First-principles data

With r2SCAN, we obtain for TiMnB (P-62m, #189) a largest atomic magnetic moment of 2.08 μB, a magnetic polarization J of 0.59 T, an absolute value of the spin polarization at EF of 9 % and a min(E_non-FM) − EFM of 84 meV per magnetic atom.

Calculations on O4N3H9S2 (P1, #1) with r2SCAN yield a mass density of 1.60 g/cm^3, an energy above the convex hull of competing phases of 146 meV/atom and a cohesive energy of 3.55 eV/atom.

With r2SCAN, we obtain for SrCrSb (P4/nmm, #129) a largest atomic magnetic moment of 3.95 μB, a magnetic polarization J of 0.00 T and a min(E_non-FM) − EFM of -328 meV per magnetic atom.

With HSE06, we obtain for Ni2GaOF5 (Pca2_1, #29) (remark: from a coarse k-mesh) a mean altermagnetic spin-splitting energy calculated with the HSE06 hybrid functional of 0.002 eV.

With BEEF-vdW, we obtain for hexagonal lanthanum(III) oxide an average volume per atom of 17 Å3/atom. Experiment gives La2O3 (Ia-3) a volume of 18.62 Å³/atom (diffraction).

With r2SCAN, we obtain for Zr2Bi (I4/mmm, #139) a computed band gap of 0.0 eV.

With r2SCAN, we obtain for Cs5Cd2Tl11 (Amm2, #38) a bulk elastic modulus of 13 GPa.

With HSE06, on the structure from r²SCANh, of the electrons alone, at long wavelengths, we obtain for chalcopyrite-type CuPN2 a HSE06 refractive index of 2.323 and a birefringence Δn calculated with HSE06 of 0.020.

Calculations on TiPO3F3 (P-1, #2) (spin polarization neglected) with r²SCAN+rVV10 yield a bulk elastic modulus of 36 GPa.

With r2SCAN, we obtain for titanium orthosilicate (P3_121, #152) an average volume per atom of 15 Å3/atom.

With r²SCAN+U, we obtain for Cs3NiO2(O2)2 (P-1, #2) an average volume per atom of 23 Å3/atom.

With r2SCAN, we obtain for Pb2O3 (P63) a mass density of 7.80 g/cm^3, an energy above the convex hull of competing phases of 173 meV/atom and a cohesive energy of 3.76 eV/atom. In the lab, Pb2O3 (monoclinic, P21/c) shows a density of 10.05 g/cm³.